First-principles data

Ti2Cr2CN3 [Cmm2], 2 + 2 superlattice / MACE-MPA-0 (machine-learned potential) / formation energy from the elements: -1.0 eV per atom
ordered GaAlSe1.5S1.5 [P1], 2 + 2 superlattice / PET-OMat-S (machine-learned potential) / formation energy from the elements: -0.8 eV per atom
cubic SrZrO3 / r2SCAN / volume: 14 Å^3/atom; vs measured: SrZrO3 (Pnma): volume = 13.79 Å³/atom (diffraction)
ordered ZrSe0.5Te1.5 [P3m1] / r2SCAN (remark: doubtful: it includes the strain energy of another functional's geometry) / formation energy from the elements: -1.2 eV per atom